Simulation summary

Formula	Space group	Theory	Remark	Bulk modulus [GPa]	observed
Mn-Pd-Ni compound MnPdNi6	P4/mmm	PET-OMat-S (machine-learned potential)	-	176	-
WRuO4 (tungsten ruthenium oxide)	Pmmm	CHGNet 0.3.0 (machine-learned potential)	doubtful: it relaxed to a cell whose proportions differ from the given one's by over 8%	214	-
Sc3InN4	R-3m	r2SCAN	-	204	-
Cu2O	Pn-3m	PBE	doubtful	107	bulk modulus = 112 GPa (cuprite, simple cubic, quoted earlier experiment)